Calculated properties

When a neutral Sn vacancy in a sheet of SnO (36-atom cell) is calculated with PBEsol, the electron work function is 5.25 eV.
When an ultrathin sheet of MoPBr in P6₃mc, No. 186 (3-layer slab) is calculated with r2SCAN+D3(BJ)-ATM (remark: doubtful), the electron work function is 5.86 eV.
We ran PBEsol on NiCo₂Mo₂(110) surface in I4/mmm, No. 139 (film thickness 7.4 Å) and found that its electron work function is 4.50 eV.
We ran PBE on TlAgTiMg(110) surface in F4̄3m, No. 216 (film thickness 12.0 Å) and found that its electron work function is 4.11 eV.
We ran rVV10 on a sheet of TaWMo2Se8 and found that its electron work function is 5.49 eV.
We ran PBE on zinc tin nitride(112̄0) surface in P6̄m2, No. 187 (film thickness 7.4 Å) and found that its electron work function is 4.47 eV. As measured, ZnSnN2 (Pna21) has a work function of 4.04 eV (film, (001) face, UPS).
We ran r²SCAN on MoTi(100) surface in Cmmm, No. 65 (film thickness 9.5 Å) and found that its electron work function is 3.65 eV.
When L12 Ni₃Cu(111) surface (film thickness 10.1 Å) is calculated with PBEsol, the electron work function is 5.18 eV.
We ran PBE+D3 on the (010) surface of BGaAlP3 in Imm2 (5.4 Å film) and found that its electron work function is 5.19 eV.
We ran PBEsol on tungsten carbide(101̄0) surface in P6₃/mmc, No. 194 (film thickness 5.1 Å) and found that its electron work function is 4.65 eV. Experiment gives WC (P-6m2) a work function of 4.3 eV (approximate value).
We ran LDA on a (101̄0)-oriented slab of nickel arsenide (thickness: approx. 9 Å) and found that its electron work function is 5.11 eV.
We ran rVV10 on an ultrathin sheet of FeMnPBr in Pmm2, No. 25 (3-layer slab) (remark: doubtful) and found that its electron work function is 5.30 eV.
We ran PBE+D3(BJ) on a sheet of AuInSe2 in R3m (3 layers) (remark: doubtful) and found that its electron work function is 4.49 eV.
We ran r2SCAN+rVV10 on an ultrathin sheet of SnTiSe₄ in C2/m, No. 12 (1-layer) and found that its electron work function is 5.88 eV.
When Ti₃CN₂(101̄0) surface in P3̄m1, No. 164 (film thickness 7.8 Å) is calculated with PBE, the electron work function is 3.80 eV.
We ran r2SCAN+rVV10 on the (110) surface of NbRu2Al in Fm-3m (8.7 Å film) and found that its electron work function is 4.58 eV.